Simulation summary

Q: What does PBEsol give for Mg2CdZnO4 [P-4m2]?
A: The lowest optical phonon at the zone centre (negative if imaginary) is 76.20 cm⁻¹, the mean electronic relative permittivity is 4.192, the mean lattice thermal conductivity at 300 K is 20.75 W/(m K), the lattice thermal conductivity across the c axis at 300 K is 25.92 W/(m K), the lattice thermal conductivity along the c axis at 300 K is 10.43 W/(m K) and the mean lattice thermal conductivity at 300 K with a single isotope of each element is 22.02 W/(m K).

Q: What does r2SCAN give for Be4ZnS5 [R3m]?
A: The lowest optical phonon at the zone centre (negative if imaginary) is 74.30 cm⁻¹, the mean electronic relative permittivity is 5.044, the long-wavelength refractive index (mean over directions) is 2.246 and the birefringence (extraordinary less ordinary index) is 0.017.

Task: estimate the PET-MAD-S 1.6 (machine-learned potential) result for MgZr3 [I4/mmm] ((001) in-plane biaxial strain of -0.75%).
Answer: lowest optical phonon at the zone centre (negative if imaginary) 74.23 cm⁻¹

Q: What does SevenNet-l3i5 (machine-learned potential) give for HgSe [P3221] (-0.75% uniaxial strain along [1-100])?
A: The lowest optical phonon at the zone centre (negative if imaginary) is 18.67 cm⁻¹.

Q: What does PET-OMAD-S (machine-learned potential) give for B2Al4Sb5As [P3m1]?
A: The lowest optical phonon at the zone centre (negative if imaginary) is 34.03 cm⁻¹.

In experiments on MgTa2O6 (P42/mnm), the refractive index is 2.07 (in the basal plane, direct focusing in a polarizing microscope).
Task: estimate the r2SCAN result for MgTa2O6 [Imm2].
Answer: lowest optical phonon at the zone centre (negative if imaginary) 77.35 cm⁻¹, mean electronic relative permittivity 4.772 and long-wavelength refractive index (mean over directions) 2.184

Task: estimate the r2SCAN result for LiGaSSe [I212121] ((010) in-plane biaxial strain of -3%).
Answer: lowest optical phonon at the zone centre (negative if imaginary) 90.49 cm⁻¹

Task: estimate the r2SCAN+D3(BJ) result for CF5NS2 [P-1] (P = 1 GPa).
Answer: lowest optical phonon at the zone centre (negative if imaginary) 42.98 cm⁻¹